Computed values

DFT-PBEsol predicts that ordered Hf₀.₅Ti₀.₅Ge in Amm2, No. 38 (+3% biaxial strain in the (001) plane) has a cell length a of 7.684 Å, a cell parameter along the b axis of 3.913 Å, a lattice parameter c of 4.579 Å, a density of 8.964 g/cc, an average nearest-neighbour interatomic distance of 2.712 Å and a shortest bond length from Ti to its first coordination sphere of 2.679 Å.

DFT-r2SCAN gives Mg₃SbBi in P3m1, No. 156 (+1.6% biaxial strain in the (0001) plane, other dimensions held) (remark: doubtful: the k-points may have missed a band edge, or a crossing of bands) a calculated bandgap of 0.38 eV.

HSE06@PBE gives BaPt2S3 in P41212 (+0.8% biaxial strain in the (001) plane) a calculated min. direct gap of 2.294 eV.

Experimentally, AlAs (F-43m) has a Poisson's ratio of 0.27 and a longitudinal speed of sound of 5.7 km/s (approximate, derived from GaAs/AlAs superlattice line frequencies with elastic model, along growth axis, Raman folded acoustic phonons). Experimentally, AlAs (zincblende, F-43m) has a Vickers hardness of 5 GPa. DFT-PBEsol gives wurtzite AlAs in P6₃mc, No. 186 a single-crystal elastic constant C33 of 146.6 GPa, a single-crystal elastic constant C44 of 30.85 GPa, a ν_VRH of 0.277, a Vickers hardness (empirical model) of 5.717 GPa, an isotropic aggregate V_P of 5.772 km/s and a speed of sound (shear waves, polycrystal) of 3.205 km/s.

LAK gives Pt₂Ge in P6₃/mmc, No. 194 (at 6 GPa) a density of states within about 0.2 eV of the Fermi energy of 0.529 states/eV per atom.

DFT-r2SCAN predicts that AlBNP in R3m, No. 160 has a formation energy from the elements of -0.43 eV atom⁻¹.

DFT (LDA) predicts that Ti3NbSi8 in C222 has a V/N of 13.7 Å^3/atom.

In the lab, unstrained Ga2O3 (C2/m) shows a volume of 10.44 Å³/atom (273 K, diffraction). MACE-MPA-0+D3(BJ) (machine-learned potential) gives β-Ga₂O₃ (+4.5% biaxial strain in the (001) plane) a V/N of 11.4 Å^3/atom.

DFT-PBE predicts that SnTiO4 in F-43m has a V/N of 27.2 Å^3/atom.

DFT-PBE gives ordered Sn₀.₅Si₀.₅O₂ in Cmmm, No. 65 (-3% biaxial strain in the (001) plane, other dimensions held) an ε_s of 12.9.

DFT-PBEsol predicts that a sheet of SnYSbTe4 has an electron band mass of 0.22 mₑ.

DFT-PBE predicts that NiPt in Pm3̄m, No. 221 has a V/N of 13.3 Å^3/atom.

DFT-HSE06 predicts that Sc₂YN₃ in Immm, No. 71 (on the lattice of Sc2InN3) has a calculated min. direct gap of 1.449 eV.

GFN1-xTB (tight binding) gives CoNi3Si8 in Cmmm (+3% uniaxial strain along [001], other dimensions held) a strain-induced change in total energy of 6.348 meV per atom and a uniaxial tensile stress (negative in compression) of 4.070 GPa.

revPBE gives In₈P₃As₂Sb₃ in P3m1, No. 156 a calculated bandgap of 0.00 eV.

PBE0@PBE gives Janus SnSSe in P3m1, No. 156 (at 0.5 GPa) a calculated min. direct gap of 2.607 eV.

DFT-HSE06 gives a sheet of CdGeCl₆ an electron affinity (EA) of 4.55 eV.

In experiments on GaS (P63/mmc), the C11 is 157 GPa (β, single crystal, Brillouin scattering), the C12 is 35.7 GPa (single crystal) and the C13 is 15 GPa (295 K, ultrasound). PBE+D3(BJ) gives β-GaS in P6₃/mmc, No. 194 a polycrystalline shear modulus in the Voigt-Reuss-Hill approximation of 21.49 GPa, a Hill-averaged Young's modulus of 53.38 GPa, a single-crystal elastic constant C11 of 111.2 GPa, a single-crystal elastic constant C12 of 28.36 GPa and a single-crystal elastic constant C13 of 9.73 GPa.

DFT-PBE predicts that AlBiFe₂O₆ in R3, No. 146 (on the lattice of ScBiFe2O6) has a magnetic moment per atom of 0.00 Bohr magnetons per atom.

DFT (LDA) gives CrS2 in Fd-3m (spins alternating (001) planes) a density of states within about 0.4 eV of the Fermi energy of 0.716 states/eV per atom and a maximum local spin moment of 2.235 μB.

DFT-PBE predicts that RuCoSi₄ in P4/mmm, No. 123 has a formation energy from the elements of -0.35 eV atom⁻¹.

AM05 predicts that HfAuGe in P6̄2m, No. 189 (at 2 GPa) has a calculated bandgap of 0.00 eV.

DFT-PBE gives ScTaN2 in P63/mmc (+2.25% shear strain between [11-20] and [0001]) a calculated bandgap of 0.00 eV.

Experimentally, LiBr (rocksalt, Fm-3m) has a bulk modulus of 23.8 GPa (293 K). PBE+D3(BJ) predicts that LiBr in P6₃/mmc, No. 194 has a compression modulus of 32 GPa.